| Compound | Symmetry | Functional | Atomic volume [Å^3/atom] | measured |
|---|---|---|---|---|
| Cu2Zn2Ge3I12 | P-1 | r2SCAN+rVV10 | 34.0 | - |
| CsNi4As2 | Cmmm | r2SCAN meta-GGA | 18.5 | - |
| AgAuV2O6 | Cmcm | r2SCAN+U | 16.3 | - |
| Ba3SrSc2Nb2O11 | P4/mmm | r2SCAN meta-GGA | 14.3 | - |
| Sc2FeCo5B2 | P4/mbm | r2SCAN meta-GGA | 11.1 | - |
| La6TaN8 | Fm-3m | r2SCAN meta-GGA | 18.1 | - |
| CuGeSiP3 | Cm | r2SCAN meta-GGA | 18.5 | - |
| Cu8Ni4Fe3AlS16 | P-4 | r2SCAN meta-GGA | 17.5 | - |
| ScNbRu2 | F-43m | r2SCAN meta-GGA | 15.9 | - |
| NaAgCO3 | Ibca | r2SCAN meta-GGA | 12.5 | - |
| Ho6Ni13Ga3 | P-3m1 | r2SCAN meta-GGA | 14.8 | - |
| NaSr6O6F | P1 | DFT (PBEsol) | 16.6 | - |
| TeO2 | P41212 | r2SCAN+rVV10 | 16.7 | TeO2 (P212121): volume = 15.23 Å³/atom (diffraction) |
| LiMg2AlV4O8 | I4/mmm | r2SCAN+U | 9.6 | - |
| BaLuHO2 | P31 | HSEsol | 15.3 | - |
| GdAg24InRh6F48 | P-1 | r2SCAN meta-GGA | 14.1 | - |